Simulation summary

crystal & symmetry & system & theory & remark & result & observed \\
\hline
GaAl$_{2}$In$_{3}$P$_{3}$As$_{3}$ & P31m & - & PBE+D3(BJ) & - & volume per atom 24.1 Å^3/atom & - \\
CoPdSi2 & P21 & (001) surface, 9.3 Å film & MACE-MPA-0 (machine-learned potential) & - & surface energy 1.29 J/m² & - \\
B2 GaIr & - & - & PET-OMat-S (machine-learned potential) & - & volume per atom 14.3 Å^3/atom & volume = 13.55 Å³/atom (diffraction) \\
WTaSe$_{4}$ & P$\bar{3}$m1 & neutral vacancy on the Ta sublattice, 36-site supercell & r²SCAN+D3(BJ) & - & average DOS within approximately ±0.4 eV of the Fermi level 0.321 states/eV per atom & - \\
TaNbP2 & Cm & Hf substituting for Nb (site 1 of 3), 1 in 9 & r2SCAN & - & average DOS within approximately ±0.4 eV of the Fermi level 0.212 states/eV per atom & - \\
ordered PdTe$_{0.5}$Se$_{1.5}$ & P2$_{1}$ & (100) slab, 18.2 Å thick & PBE & - & CBM depth below vacuum 4.26 eV & - \\
ordered Hf$_{0.5}$Zr$_{0.5}$GeO$_{4}$ & Cm & - & PBEsol & doubtful & harmonic average of the effective mass of holes over crystal directions 2.385 m_e & - \\
ordered Sn$_{0.5}$Ge$_{0.5}$S$_{0.5}$Se$_{0.5}$ & Pm & - & rVV10 & - & harmonic average of the effective mass of holes over crystal directions 0.655 m_e & - \\
Na$_{3}$SbSe$_{3}$S & R3m & - & r2SCAN & - & static dielectric constant κ 14.1 & - \\
awaruite (Ni$_{3}$Fe) & - & (111) slab, 6.0 Å thick & PBEsol & - & work function 5.17 eV & - \\
NiCoTi$_{2}$Si$_{2}$ & P2$_{1}$/m & - & PBE & - & average DOS within approximately ±0.4 eV of the Fermi level 0.725 states/eV per atom & - \\
YGe$_{2}$SbTe$_{5}$ & P3m1 & neutral Te-on-Sb antisite defect, 36-atom host supercell, chemical potentials taken from the elemental phases & LDA & doubtful: it includes the strain energy of another functional's geometry & E$_{f}$ 1.07 eV & - \\
GaAl3N4 & P3m1 & - & LDA & - & lattice parameter a 3.107 Å; length of lattice vector c 10.02 Å & - \\
WO$_{3}$ & P4/nmm & - & PET-OMAD-S (machine-learned potential) & - & volume per atom 13.9 Å^3/atom & volume = 13.83 Å³/atom (diffraction) \\
ordered PtS$_{0.5}$Se$_{1.5}$ & Pm & 2D sheet, 1-layer slab & r²SCAN+D3(BJ) & doubtful & CBM depth below vacuum 4.59 eV & - \\
2H-MoSe$_{2}$ & - & neutral vacancy on the Mo sublattice, 24-site supercell & r²SCAN+rVV10 & - & average displacement of first-nearest-neighbor atoms away from the defect site -0.037 Å; largest host-atom relaxation distance 0.038 Å & - \\
WTiN$_{2}$ & P$\bar{6}$m2 & Bi substitutional on W, substituted fraction x = 1/9 & PBEsol & - & lattice parameter a 2.883 Å; length of lattice vector c 5.574 Å; avg. dopant–NN distance (6 neighbors) 2.365 Å; volume change per atom 2.996 % & - \\
hexagonal LiO & P6$_{3}$/mmc & neutral vacancy on the Li sublattice (site 1 of 2), 32-site supercell & PBEsol & doubtful: the moment doesn't fit the electron count, so bands are partly filled on this k-mesh & net magnetic moment of the simulation cell (spin only) 0.515 μ_B; largest on-site spin moment 0.027 μ_B & - \\
HfGeO$_{4}$ & Cmmm & - & HSE06@PBE & - & calculated bandgap 3.18 eV & - \\
AlTlF$_{4}$ & P4/mmm & - & PBE & - & calculated bandgap 4.22 eV & - \\
AuGa2 & Fm-3m & (111) surface, 3.6 Å film & PBE & doubtful & average DOS within approximately ±0.2 eV of the Fermi level 0.362 states/eV per atom & - \\
perovskite BaZrS3 & Pnma & (001) surface, 3.5 Å film & HSE06@PBE & - & calculated E$_{g}$ (direct) 1.902 eV & bulk BaZrS3 (distorted perovskite, Pnma): band gap = 1.81 eV (ceramic, 300 K, photoluminescence) \\
NbTiCN & R3m & Cl substitutional on C, dopant: Cl, 14.3% & r2SCAN & - & lattice parameter a 3.126 Å; length of lattice vector c 15.38 Å; avg. dopant–NN distance (6 neighbors) 2.491 Å; volume change per atom 3.989 % & - \\
Ni2SiO4 & Fd-3m & neutral Si vacancy, 28-atom cell & PBE & - & calculated highest occupied to lowest unoccupied eigenvalue gap 0.030 eV & - \\
Ga$_{2}$Te$_{5}$ & I4/m & neutral vacancy on the Ga sublattice, 28-site supercell & r2SCAN & - & average displacement of first-nearest-neighbor atoms away from the defect site 0.071 Å; largest host-atom relaxation distance 0.229 Å & - \\
Sn2GeSi5 & R3m & - & r2SCAN & - & lattice parameter a 4.067 Å; length of lattice vector c 39.97 Å & - \\
PbSi$_{3}$C$_{4}$ & P3m1 & (11$\bar{2}$0) slab, 8.1 Å thick & PBEsol & - & ionization potential (IP) 4.22 eV & - \\
ilmenite NbLiO$_{3}$ & - & - & GLLB-SC & - & calculated E$_{g}$ (direct) 6.562 eV & NbLiO3 (R3c): smallest direct gap = 3.8 eV (single crystal, optical absorption) \\
Cd2Zn3S5 & R3m & (11-20) surface, 7.8 Å film & PBE+D3(BJ) & - & ionization potential (IP) 6.12 eV & - \\
Fe2Co2PtNi7 & Pmm2 & - & r2SCAN & - & average DOS within approximately ±0.4 eV of the Fermi level 0.751 states/eV per atom; spin polarisation near the Fermi level -59.69 %; largest on-site spin moment 3.110 μ_B & - \\
NiPS3 & C2/m & neutral S vacancy (site 2 of 2), 30-atom cell & rVV10 & - & calculated width of the largest electronic gap close to E$_{F}$ 0.293 eV; calculated highest occupied to lowest unoccupied eigenvalue gap 0.083 eV & undoped NiPS3 (monoclinic, C2/m): optical gap = 1.6 eV \\
ordered In$_{0.75}$Ga$_{0.25}$Te$_{0.5}$Se$_{0.5}$ & P3m1 & - & PBE+D3(BJ) & - & lattice parameter a 4.113 Å; length of lattice vector c 16.95 Å & - \\